Simulation summary

[GGA-PBEsol] orthorhombic copper germanate (space group Pmma, no. 51): spin contribution to the Cu magnetic moment = 0.55 μB
[HISS] CdTbCsSe3 (space group Cmcm, no. 63), on the r2SCAN+rVV10 structure (remark: 4f levels left out): theoretical band gap E_g = 3.46 eV; vs observed: band gap = 2.6 eV (single crystal, (001) face)
[GGA-PBE] bcc tungsten: longitudinal acoustic velocity (v_L) = 5.17 km/s, transverse sound velocity v_t = 2.82 km/s, Debye temp. = 370 K; vs observed: longitudinal speed of sound = 5.2 km/s (isotropic material), transverse speed of sound = 2887 m/s (293 K), Debye temperature = 400 K (calorimetric, low-temperature limit)
[LAK] Hg2Pt (space group P4/mmm, no. 123): longitudinal acoustic velocity (v_L) = 2.53 km/s, transverse sound velocity v_t = 1.12 km/s, Debye temp. = 125 K; vs observed: Debye temperature = 167 K (tetragonal, from two-phase Hg63Pt37 sample, Mössbauer recoil-free fraction)
[vdW-DF3-opt2] HoPO4 (space group I41/amd): mean atomic volume = 11.8 Å³ per atom; vs observed: volume = 11.86 Å³/atom (diffraction)
[AM05] Li2WO6Te (space group P2_1/c, no. 14): mean atomic volume = 12.3 Å³ per atom; vs observed: volume = 12.21 Å³/atom (293 K, diffraction)
[r2SCAN0] RuO2 (space group Pa-3): bulk modulus K = 317 GPa; vs observed: bulk modulus = 399 GPa (cubic Pa-3)
[GGA-PBE] calcite-type cobalt(II) carbonate: theoretical band gap E_g = 0.52 eV
[GGA-PBEsol] claudetite (diarsenic trioxide) (space group P2_1/c, no. 14): mean atomic volume = 15.7 Å³ per atom; vs observed: volume = 16.25 Å³/atom (100 K, diffraction)
[rev-vdW-DF2] CuCdSe2O6 (space group P2_1/c, no. 14): lattice constant a = 7.585 angstrom, unit-cell edge length b = 10.476 angstrom, unit-cell edge length c = 7.219 angstrom, interaxial angle β = 93.77 deg
[r2SCAN+rVV10] silver tungsten oxide (space group Pnn2, no. 34): E_coh = 5.17 eV atom⁻¹
[HSE06 hybrid DFT] delta-titanium dihydride (space group Fm-3m, no. 225): lattice constant a = 4.381 angstrom; vs observed: a = 4.454 Å (high-temperature form, above 37 C)